Formula; Symmetry; Case; Functional; Mean atomic volume [Å3/atom]; expt.
HgF₂ (mercury(II) fluoride); #25; -; r2SCAN meta-GGA; 15; HgF2 (Fm-3m): volume = 14.17 Å³/atom (diffraction)
cesium sodium holmium sulfide Cs₂NaHoS₃; #12; -; r2SCAN meta-GGA; 35; -
sodium barium hydride NaBaH₃; #74; -; r2SCAN meta-GGA; 16; -
calcium ruthenium germanide CaRu₂Ge₂; #70; -; DFT (PBE); 20; -
K₂PdF₄ (potassium tetrafluoropalladate(II)); #12; -; r2SCAN+rVV10; 17; -
Bi₂O₂S (bismuth oxysulfide); #58; -; r2SCAN meta-GGA; 18; -
intermetallic Sc₃Pt₄Al; #194; -; DFT (PBE); 19; -
Sr₃Cs₂Ge₂Si₆; #166; -; r2SCAN meta-GGA; 38; -
cesium lanthanum iridium oxide CsLaIrO₆; #149; -; DFT (PBE); 21; -
cesium telluride Cs₈Te₃; #47; -; r2SCAN meta-GGA; 68; -
Bi₂ZnTiO₆ (bismuth zinc titanate); #107; -; r2SCAN+rVV10; 13; -
Cs2Al2O(AsO4)2; P-1; -; HSE06 hybrid DFT; 18; volume = 17.66 Å³/atom (295 K, diffraction)
intermetallic ZrNi; #87; non-spin-polarized; DFT (PBE); 17; ZrNi (Cmcm): volume = 16.65 Å³/atom (diffraction)
BaInGa; P63/mmc; -; r2SCAN meta-GGA; 33; -
Gd₂Si₂B; #63; -; r2SCAN meta-GGA; 21; -
ordered Na₀.₈Li₀.₂F; #166; -; DFT (PBE); 12; -
Cu₄Ba₂O₅Br₂; #87; -; r2SCAN+rVV10; 19; -
Heusler InPd₂Sc; -; -; DFT (PBE); 18; -
Li₃Bi (lithium bismuthide); #191; -; r2SCAN meta-GGA; 29; -
BeB₂C₂; #62; -; r2SCAN meta-GGA; 8; -
silver iridium fluoride AgIrF₈; #129; -; DFT (PBE); 23; -
AgSiAs; R3m; -; r2SCAN+rVV10; 23; -
Ba(BF4)2; C2/m; -; r2SCAN meta-GGA; 13; volume = 12.61 Å³/atom (200 K, diffraction)
MgNi2(BO3)2; Pnnm; -; r2SCAN+U; 9; -
monoclinic silver orthovanadate; -; -; r2SCAN+rVV10; 14; volume = 14.58 Å³/atom (100 K, diffraction)
LaOsGe; P4/nmm; -; r2SCAN meta-GGA; 22; -
manganese thallium phosphide Mn₂TlP₂; #139; -; r2SCAN meta-GGA; 21; -
vanadium arsenide V₉As; #166; -; DFT (PBEsol); 13; -
yttrium rhodium germanide YRhGe₂; #62; -; r2SCAN meta-GGA; 18; -
TiAl (titanium aluminide); #51; -; r2SCAN meta-GGA; 16; -
beta-germanium(IV) nitride; -; -; r2SCAN meta-GGA; 12; -
potassium hafnium iodide K₂HfI₆; #87; -; vdW-DF-cx; 40; -